Simulation summary

At the optB86b-vdW level, Mn$_2$PtPd [#47] shows a mean density of states in a window of roughly ±0.4 eV centred on E$_F$ of 0.530 states/eV per atom and a largest local spin magnetic moment μ$_{spin}$ of 3.662 μB. In the lab, Mn2PtPd (alloy, P4/mmm) shows an ordered moment of 4.09 μB (for Mn, 296 K, neutron powder diffraction).

At the DFT (PBE) level, NiCu [#187] (remark: doubtful: it includes the strain energy of another functional's geometry) shows a structural energy difference relative to the P4/mmm form of -20.98 meV per atom.

At the rev-vdW-DF2 level, a sheet of SnSSe (remark: doubtful) shows an E$_{vac}$ − E$_{CBM}$ of 5.31 eV.

At the DFT (PBE) level, Ni$_2$Cu$_3$ [#12] ((001)-plane biaxial strain: +2.4%) shows a distance from copper to the furthest atom in its first coordination sphere of 2.600 angstrom and a (001) out-of-plane strain of -2.629 %.

According to PET-OMat-S (machine-learned potential), LiZrNbAg [#25] has a mean atomic volume of 18.3 Å3/atom.

At the DFT (PBEsol) level, LaInO$_3$ (lanthanum indate) [#167] (uniaxial strain ε = -2% along [0001]) shows a strain averaged over the two transverse directions of 0.455 %.

At the PBE0 level, BN (boron nitride) [#42] (uniaxial strain ε = -1% along [010]) shows a computed smallest direct gap of 6.663 eV. In the lab, BN (hexagonal (layered), P63/mmc) shows a smallest direct gap of 6.42 eV (film, 300 K, photocurrent excitation spectroscopy).

At the GW (G₀W₀@PBE) level, wurtzite lithium fluoride ((11$\bar{2}$0)-plane biaxial strain: +2%) shows a computed band-gap energy of 11.95 eV. When unstrained LiF (Fm-3m) is measured, the band gap is 13.6 eV (direct, at zone centre).

According to PET-OMat-S (machine-learned potential), TiTa$_2$CN$_2$ [#187] has a bulk modulus B$_0$ of 283 GPa.

According to PBE+D3(BJ), Hf$_2$SSe$_3$ [#156] ((0001)-plane biaxial strain: -1%) has a unit-cell edge length a of 3.649 angstrom, a c-axis lattice parameter of 12.05 angstrom, a ρ of 7.481 g cm⁻³, a mean nearest-neighbour distance of 2.615 angstrom, a shortest bond length from S to its first coordination sphere of 2.533 angstrom and a distance from sulfur to the furthest atom in its first coordination sphere of 2.533 angstrom.

At the DFT (PBE) level, Al6NP3Sb2 [P3m1] shows a mean atomic volume of 21.9 Å3/atom.

At the DFT (PBE) level, CaLaAlO$_4$ [#107] ((110)-plane biaxial strain: +3%) shows a (110) out-of-plane strain of -1.903 %.

According to r2SCAN+rVV10, SnSiO$_4$ [#166] has a conduction-band effective mass of 0.57 m0.

At the DFT (PBEsol) level, InGaN2 [P3m1] shows a unit-cell edge length a of 3.354 angstrom, a c-axis lattice parameter of 16.50 angstrom, a ρ of 6.589 g cm⁻³ and a mean nearest-neighbour distance of 2.005 angstrom.

According to DFT (r2SCAN), MgCdHg$_3$Se$_5$ [#44] has a computed band-gap energy of 0.30 eV.

At the DFT (PBE) level, Pt5Pd3Si8 [Pm] (at 3 GPa) shows a mean density of states in a window of roughly ±0.4 eV centred on E$_F$ of 0.249 states/eV per atom.

At the DFT (PBE) level, Ni$_4$SiPd$_3$ [#6] (remark: doubtful: it includes the strain energy of another functional's geometry) shows a formation energy from the elements of -0.15 eV atom⁻¹.

At the DFT (r2SCAN) level, AlBN$_2$ [#115] ((100)-plane biaxial strain: -1%) shows a strain energy of 3.677 meV per atom and a ⟨σ$_∥$⟩ (tension positive) of -7.120 GPa.

At the DFT (PBEsol) level, rock-salt scandium mononitride [#225] shows a mean atomic volume of 11.1 Å3/atom. In the lab, it shows a volume of 10.94 Å³/atom (diffraction).

According to DFT (PBE), Co5PdNi [Cm] (+1% biaxial strain in the (001) plane) has a distance from palladium to the furthest atom in its first coordination sphere of 2.614 angstrom and a (001) out-of-plane strain of -1.097 %.

According to DFT (r2SCAN), Ti2PdNiSi4 [Pm] (at 4.5 GPa) has a mean atomic volume of 13.7 Å3/atom.

At the SevenNet-0+D3(BJ) (machine-learned potential) level, RbLuSe$_2$ [#166] (under uniaxial strain of +3% in the [0001] direction, other dimensions fixed) (remark: without LO-TO splitting) shows a highest optical phonon frequency at Γ of 162 cm-1.

According to hybrid DFT (HSE06), a sheet of TiSeTe has a computed smallest direct gap of 1.048 eV.

At the DFT (r2SCAN) level, HfSnO4 [Pnc2] shows a mean atomic volume of 12.0 Å3/atom.

At the DFT (PBE) level, InAu7O4 [C2/m] shows a ρ of 11.19 g cm⁻³, a mean nearest-neighbour distance of 2.094 angstrom, a unit-cell edge length a of 7.094 angstrom, a b-axis length of 6.606 angstrom, a c-axis lattice parameter of 9.977 angstrom and a conventional unit cell angle β of 98.50 °.

At the DFT (PBE) level, C (carbon) [#148] shows a mean atomic volume of 5.6 Å3/atom. As measured, C (Fd-3m) has a volume of 5.67 Å³/atom (313 K, diffraction).

According to hybrid DFT (HSE06), a sheet of CdSe (cadmium selenide) has a VBM depth below vacuum of 5.62 eV.

At the DFT (PBE) level, HfNbGeO$_6$ [#44] shows a mean density of states in a window of roughly ±0.2 eV centred on E$_F$ of 0.101 states/eV per atom.

At the PET-OMat-S (machine-learned potential) level, In$_5$NAs$_4$ [#119] shows a bulk modulus B$_0$ of 56 GPa.

At the SevenNet-0 (machine-learned potential) level, BaMn2As2 [I4/mmm] (+1% biaxial strain in the (110) plane) shows a strain energy of 1.080 meV per atom and a ⟨σ$_∥$⟩ (tension positive) of 0.804 GPa.

According to PBE+D3(BJ), rhombohedral Sb2SSeTe [R3m] ((0001)-plane biaxial strain: +0.75%) has a lowest zone-center optical phonon frequency (negative if imaginary) of 48.84 cm-1.

At the r2SCAN+D3(BJ) level, Cs$_2$Au$_2$Br$_3$Cl$_3$ [#42] (remark: doubtful: it includes the strain energy of another functional's geometry) shows a formation energy from the elements of -1.24 eV atom⁻¹.